Calculated properties

| Compound | Space group | System | Functional | Remark | Result | measured |
|---|---|---|---|---|---|---|
| TaV2Nb2Si10 | I4/mmm | pressure: 2.5 GPa | r2SCAN meta-GGA | - | lattice constant a 3.195 Å; lattice constant c 40.02 Å; density 6.093 g/cm³; mean distance to the nearest neighbour 2.561 Å; shortest distance from V to its first shell of neighbours 2.537 Å; longest distance from V to its first shell of neighbours 2.583 Å | - |
| tin ditelluride (SnTe2) | R-3m | - | vdW-DF-C09 | doubtful: it relaxed to a cell whose proportions differ from the given one's by over 8% | density of states within about 0.2 eV of the Fermi level 0.571 states/eV per atom | - |
| RhPt6Ag3 | P3m1 | - | GGA-PBEsol | - | density of states within about 0.2 eV of the Fermi level 1.105 states/eV per atom; spin polarisation near the Fermi level 1.21 %; largest spin moment on one atom 0.202 μB | - |
| VTiMoS6 | P3m1 | - | PBEsol+DMFT | - | largest lasting moment of a d shell in the paramagnet 0.516 μB; largest instantaneous moment of a d shell 1.823 μB; mass enhancement of the quasiparticles 1.478 | - |
| Fe2TlTe3 | Cmcm | two-up, two-down spin sequence | HSE06 hybrid DFT | - | calculated band gap 0.0 eV | - |
| CO2 | Cmce | at 0.5 GPa | r2SCAN+D4 | - | volume 13 Å³ per atom | CO2 (Pa-3) at ambient pressure: volume 14.82 Å³/atom (150 K, diffraction) |
| Nb2MoO6 | P-31m | - | WC | - | density of states within about 0.2 eV of the Fermi level 0.700 states/eV per atom | - |
| NaBa2O6I | Fm-3m | - | GGA-PBEsol | doubtful | hole mass (harmonic mean over directions) 1.728 m_e | - |
| Ca2ScO3F | P4/nmm | on the lattice of Sr2ScO3F | HSE06 hybrid DFT | - | mean distance to the nearest neighbour 2.176 Å; mean distance from the Ca site to its first shell of neighbours 2.425 Å | - |
| Ti6O | P-31m | - | r2SCAN meta-GGA | - | volume 15 Å³ per atom | volume 15.43 Å³/atom (diffraction) |
| L10 TiRh | - | biaxially strained by -2% in the (001) plane | GGA-PBEsol | doubtful | energy relative to the unstrained cell 12.07 meV/atom | - |
| Pt8Ag | I4/mmm | - | HSE06 hybrid DFT | doubtful: it includes the strain energy of another functional's geometry | formation energy 0.0 eV per atom | - |
| ordered In0.75Al0.25P | R-3m | -3% [0001] uniaxial strain | PET-OMat-S (machine-learned potential) | - | volume 20 Å³ per atom | - |
| Co3Ni | I4/mmm | +2% strain along [110], no Poisson relaxation | r2SCAN meta-GGA | - | density of states within about 0.2 eV of the Fermi level 0.800 states/eV per atom; spin polarisation near the Fermi level -66.67 %; largest spin moment on one atom 1.948 μB; uniaxial stress, positive in tension 7.259 GPa | - |
| NbTaInC | P-3m1 | - | HSE06 hybrid DFT | - | volume 16 Å³ per atom | - |
| Ni2GaSnAl | Cm | - | SevenNet-l3i5 (machine-learned potential) | - | energy relative to the P2/m order -4.230 meV/atom | - |
| Pd5Al3 | Cmmm | - | SCAN+rVV10 | doubtful: it includes the strain energy of another functional's geometry | formation energy -0.9 eV per atom | - |
| zinc-blende cobalt mononitride | - | biaxially strained by +2% in the (110) plane | PBEsol+DMFT | - | largest lasting moment of a d shell in the paramagnet 0.319 μB; largest instantaneous moment of a d shell 1.655 μB; mass enhancement of the quasiparticles 1.479 | - |
| Nb2MoAs6 | C222 | - | PET-OMAD-S (machine-learned potential) | doubtful: it relaxed to a cell whose proportions differ from the given one's by over 8% | volume 16 Å³ per atom | - |
| SnTi3C2Se2 | P3m1 | - | r2SCAN meta-GGA | - | volume 16 Å³ per atom | - |
| ZnCdTeSe | P4/mmm | - | HSE06 hybrid DFT | doubtful: it includes the strain energy of another functional's geometry | formation energy -0.4 eV per atom | - |
| PtCu3Al6 | P3m1 | - | PET-OMat-S (machine-learned potential) | - | shear modulus (Hill average) 51.82 GPa; Young's modulus (Hill average) 134.3 GPa; elastic constant C11 177.2 GPa; elastic constant C12 83.57 GPa; elastic constant C13 56.08 GPa; elastic constant C33 241.8 GPa | - |
| Sn3Pb3Se5Te | P4mm | - | SCAN | doubtful: it includes the strain energy of another functional's geometry | formation energy -0.4 eV per atom | - |
| Zr3Te2Se | R32 | - | optPBE-vdW | - | volume 23 Å³ per atom | - |
| ordered CaZr0.5Ti0.5N2 | P4mm | - | r2SCAN meta-GGA | - | volume 15 Å³ per atom | - |
| CsCaP | P4/nmm | - | DFT-LDA | - | mean electron effective mass 0.49 electron masses | - |
| ordered Sn3PbTe0.5Se3.5 | I4/mmm | - | r2SCAN meta-GGA | - | volume 29 Å³ per atom | - |
| Cu3Bi | I4/mmm | - | GGA-PBEsol | - | volume 15 Å³ per atom | - |
| In3TeSeS2 | P-1 | 60% unlike-species pairs, P-1 ordering | PET-MAD-S 1.6 (machine-learned potential) | - | energy relative to the P-1 order with 80% unlike pairs 0.499 meV/atom | - |
| Mg2SnS4 | Cmc21 | - | HSE06 hybrid DFT | - | calculated smallest direct gap 2.096 eV | Mg2SnS4 (orthorhombic, Pnma): band gap 2.05 eV (approximate) |
| Mo4Co3Ir | Pmm2 | - | r2SCAN meta-GGA | - | longest distance from Mo to its first shell of neighbours 2.750 Å | - |
| aluminum sulfide (Al2S3) | I41md | - | DD-r2SCANH | - | calculated smallest direct gap 5.129 eV | Al2S3 (α, P61): band gap 4.1 eV (300 K) |